Simulation summary

Hf3S3Se2Te (space group P3m1), +0.75% biaxial strain in the (0001) plane / rVV10 / volume: 25.4 Å3/atom
Al<sub>4</sub>RhCu<sub>3</sub> (space group Cmmm, #65) / DFT-r2SCAN / volume: 13.0 Å3/atom
InTi<sub>3</sub> (space group P4/mmm, #123) / PET-MAD-S 1.6 (machine-learned potential) (remark: doubtful: it relaxed to a cell whose proportions differ from the given one's by over 8%) / volume: 18.1 Å3/atom
Al<sub>2</sub>SrB<sub>2</sub>O<sub>7</sub> (space group R32, #155) / DFT-PBEsol / volume: 13.9 Å3/atom [lab value: volume = 13.84 Å³/atom (diffraction)]
gallium sesquiselenide (space group I4<sub>1</sub>md, #109) / WC / volume: 27.7 Å3/atom [lab value: Ga2Se3 (Cc): volume = 24.56 Å³/atom (diffraction)]
Ga<sub>3</sub>SbTe<sub>2</sub> (space group P-3m1, #164) / optB86b-vdW / volume: 24.8 Å3/atom
Zn5S2SeTe2 (space group R3m), +0.5% uniaxial strain along [1-100] / MACE-MPA-0+D3(BJ) (machine-learned potential) / volume: 23.6 Å3/atom
Sn<sub>3</sub>Mg<sub>4</sub>GeP<sub>8</sub> (space group P1, #1) / PET-OMAD-S (machine-learned potential) / volume: 24.1 Å3/atom
In<sub>3</sub>BAl<sub>2</sub>Sb<sub>6</sub> (space group Pmm2, #25) / HISS / volume: 29.4 Å3/atom
CaInAlS4 (space group Cmcm) / DFT-r2SCAN / volume: 24.2 Å3/atom
AlRuTi<sub>2</sub> (space group Immm, #71) / WC / volume: 15.0 Å3/atom
AgCoTe<sub>4</sub> (space group P2/m, #10), at 0.5 GPa / BEEF-vdW / volume: 26.2 Å3/atom
IrMn<sub>2</sub>Ge (space group P4/mmm, #123) / DFT-PBEsol / volume: 12.9 Å3/atom
ReV (space group Pm-3m, #221) / optB88-vdW / volume: 14.1 Å3/atom
In<sub>2</sub>AuTi (space group P4/mmm, #123) / PET-MAD-S 1.6 (machine-learned potential) / volume: 19.2 Å3/atom
Sc2GeSb2Te7 (space group P-3m1), +2% biaxial strain in the (0001) plane / rVV10 / volume: 32.7 Å3/atom
rubidium bisulfide (space group Cmcm, #63), -2% biaxial strain in the (001) plane / DFT-r2SCAN / volume: 25.3 Å3/atom
hcp Mg (space group P63/mmc), -1.2% uniaxial strain along [11-20] / AM05 / volume: 22.4 Å3/atom [lab value: unstrained Mg (P63/mmc): volume = 23.24 Å³/atom (diffraction)]
In2GaSb3 (space group P3m1) / r2SCAN+SOC / volume: 33.1 Å3/atom
NiPtW<sub>2</sub> (space group Pmm2, #25) / DFT-HSE06 / volume: 14.2 Å3/atom
V<sub>5</sub>NbHf<sub>2</sub>S<sub>12</sub> (space group P1, #1), +1.2% biaxial strain in the (001) plane / DFT-HSE06 / volume: 20.2 Å3/atom
Cd<sub>3</sub>BeTe<sub>3</sub>S (space group Cm, #8) / WC / volume: 28.0 Å3/atom
In3GaSbAs3 (space group Amm2), +3.6% biaxial strain in the (100) plane / DFT-r2SCAN / volume: 30.1 Å3/atom
nickel arsenide sulfide (space group Pmn2<sub>1</sub>, #31) / DFT-r2SCAN / volume: 15.7 Å3/atom [lab value: NiAsS (P213): volume = 15.34 Å³/atom (diffraction)]
Cu<sub>2</sub>YLaO<sub>4</sub> (space group P-6m2, #187), 2 + 2 superlattice / SevenNet-l3i5 (machine-learned potential) / volume: 17.1 Å3/atom
Rb<sub>2</sub>SeBr<sub>4</sub> (space group I4/mmm, #139) / DFT-PBEsol / volume: 37.1 Å3/atom
oxygen (space group Cmcm, #63), at 6 GPa / r2SCAN+D3(BJ) / volume: 9.5 Å3/atom
SrAu2Ga (space group R-3m) / vdW-DF2 (remark: doubtful: it relaxed to a cell whose proportions differ from the given one's by over 8%) / volume: 27.3 Å3/atom
1T-PdSe2 (space group P-3m1), at 5 GPa / r2SCAN-L / volume: 19.3 Å3/atom [lab value: PdSe2 (Pbca) at ambient pressure: volume = 21.20 Å³/atom (diffraction)]
MoCd<sub>3</sub>N<sub>4</sub> (space group Pmn2<sub>1</sub>, #31) / PET-OMat-S (machine-learned potential) / volume: 15.7 Å3/atom
Al<sub>7</sub>P<sub>2</sub>As<sub>4</sub>Sb (space group R3m, #160) / GFN1-xTB (tight binding) / volume: 22.0 Å3/atom
Au<sub>2</sub>Ca<sub>2</sub>PSb (space group P3m1, #156), at 4 GPa / DFT-HSE06 / volume: 21.8 Å3/atom